Within r²SCAN+SOC, orthorhombic MoZr₂Ge₆ in C222 is found to have a density of states within about 0.2 eV of the Fermi level of 0.264 states/eV per atom.

blue gold (In₂Au) (+3.6% shear strain between [001] and [110]) was studied in HISS, where its computed band gap equals 0.00 eV. In the lab, unstrained In2Au (Fm-3m) shows a band gap of 0 eV (a metal, no gap).

tetragonal AuMgBa in P4/nmm was studied in r2SCAN, where its energy of formation equals -0.59 eV/atom.

Within HSE06+D3, Ti4SnS10 in C2/m (+2.4% biaxial strain in the (001) plane) is found to have a longest distance from Ti to its first shell of neighbours of 2.513 Å and a strain normal to the (001) plane of -1.456 %.

Within r²SCAN+rVV10+SOC, monoclinic C₁₄H₂₄Ge₂ in C2/m (remark: doubtful) is found to have a hole mass (harmonic mean over directions) of 2.865 m_e.

tetragonal CuMgBa in P4/nmm (-2% biaxial strain in the (001) plane) was studied in r2SCAN, where its density of states within about 0.2 eV of the Fermi level equals 0.694 states/eV per atom and its mean in-plane stress, positive in tension equals -0.887 GPa.

tetragonal ScLuSi in I4/mmm (-2% biaxial strain in the (001) plane) was studied in rMS-RPBEl, where its density of states within about 0.2 eV of the Fermi level equals 1.094 states/eV per atom, its energy relative to the unstrained cell equals 11.81 meV/atom and its mean in-plane stress, positive in tension equals -3.753 GPa.

triclinic C₈H₇BrO₂Ru in P1̄ (at 6 GPa) was studied in r²SCAN+D3(BJ), where its lattice constant a equals 6.013 Å, its lattice constant b equals 6.985 Å, its lattice constant c equals 8.871 Å, its density equals 2.987 g/cm³, its mean distance to the nearest neighbour equals 1.224 Å and its shortest distance from H to its first shell of neighbours equals 1.069 Å. As measured, C8H7BrO2Ru (P-1) has a = 6.108, b = 6.854, c = 11.658 Å (single crystal, 150 K, single-crystal X-ray diffraction, on the paper's own axes).

Within LDA, cubic GaCr₄Te₄Se₄ in F4̄3m (on the lattice of Mo4GaTe4Se4) is found to have a density of states within about 0.4 eV of the Fermi level of 0.640 states/eV per atom.

MgSc2N in P63/mmc (+3% biaxial strain in the (0001) plane) was studied in MACE-MPA-0 (machine-learned potential), where its volume equals 18.9 Å³/atom.

Within r2SCAN, orthorhombic Pt₂Co₅Ir in Amm2 (remark: doubtful: two programs disagree under PBEsol) is found to have a density of states within about 0.2 eV of the Fermi level of 0.524 states/eV per atom.

Within r2SCAN, CoGe2 in C2/m (+1% biaxial strain in the (001) plane) is found to have a longest distance from Co to its first shell of neighbours of 2.590 Å and a strain normal to the (001) plane of -0.934 %.

triclinic C₈H₅BrN₂O₆ in P1̄ was studied in HISS+SOC, where its computed smallest direct gap equals 4.091 eV.

Within r²SCAN+D3(BJ), rhombohedral Ge₂S₃H₂ in R3̄ (remark: doubtful: two programs disagree under rev-vdW-DF2) is found to have a hole mass (harmonic mean over directions) of 6.759 m_e.

epsilon-Fe2N-type tungsten hemicarbide (+2% biaxial strain in the (11-20) plane, other dimensions held) was studied in PBEsol, where its reflectance at 589 nm equals 48.82 %, its refractive index at 589 nm equals 3.381, its extinction coefficient at 589 nm equals 2.689, its refractive index at 193 nm equals 2.264 and its extinction coefficient at 193 nm equals 2.248.

monoclinic PbTi₂NaO₆ in C2/c was studied in r2SCAN, where its lattice constant a equals 10.48 Å, its lattice constant b equals 9.904 Å, its lattice constant c equals 6.230 Å, its density equals 4.658 g/cm³, its mean distance to the nearest neighbour equals 1.910 Å and its β of the conventional cell equals 111.5 °.

Within rSCAN, InGa4P2N2Sb in Cm (at 5 GPa) is found to have a density of states within about 0.2 eV of the Fermi level of 0.102 states/eV per atom.

trigonal Al₅InNSb₅ in P3m1 was studied in r2SCAN, where its volume equals 27.1 Å³/atom.

Within r2SCAN, monoclinic CoAuNa₂O₄ in Pm (-2% biaxial strain in the (100) plane) is found to have a net moment of 0.00 μB/atom.

orthorhombic MgCu₂Cl₄ in Fmm2 was studied in GFN1-xTB (tight binding), where its volume equals 23.5 Å³/atom.

orthorhombic nickel(II) molybdate in Cmcm (spins parallel) was studied in HSE06, where its largest spin moment on one atom equals 1.711 μB. Measurements on NiMoO4 (C2/m) find an ordered moment of 1.62 μB (for Ni, 1.5 K, neutron powder diffraction).

triclinic SnZnGePAs in P1 was studied in SOGGA, where its volume equals 21.1 Å³/atom.

Within PET-OMat-S (machine-learned potential), monoclinic Hf₃Mn₂Si₄ in C2/m is found to have an energy of formation of -0.65 eV/atom.

trigonal GaSrSiH in P3m1 (+1.2% biaxial strain in the (10-10) plane) was studied in SOGGA (remark: doubtful: the differences between the cells may be largely numerical noise or rounding; without LO-TO splitting), where its top optical phonon equals 1089 cm-1.

CdCuO2 in I-42d was studied in PBEsol, where its density of states within about 0.2 eV of the Fermi level equals 0.510 states/eV per atom, its spin polarisation near the Fermi level equals -45.14 % and its largest spin moment on one atom equals 0.550 μB.

Within MN15-L, cubic Co₄MnTi in F4̄3m (remark: doubtful) is found to have a net moment of 1.57 μB/atom.

Within PBEsol, Sr2ScFe3O9 in P-3m1 is found to have a density of states within about 0.4 eV of the Fermi level of 0.353 states/eV per atom, a spin polarisation near the Fermi level of -56.64 % and a largest spin moment on one atom of 2.653 μB.

Within mBEEF, Mn4Cu3Al in Immm is found to have a density of states within about 0.2 eV of the Fermi level of 0.653 states/eV per atom.

tetragonal VW₂O₆ in P4₂/mnm was studied in HSE06, where its bulk modulus equals 283 GPa.

Within r²SCAN+D3(BJ), monoclinic C₁₂H₁₂Te₄ in C2/m (at 4.5 GPa) is found to have a computed band gap of 0.22 eV.

monoclinic NiRu₅Si₆ in C2/m (-2% uniaxial strain along [010]) was studied in r2SCAN, where its volume equals 12.2 Å³/atom.

Within BEEF-vdW, trigonal Sn₂Sc₆N in P3̄m1 is found to have a density of states within about 0.2 eV of the Fermi level of 1.303 states/eV per atom.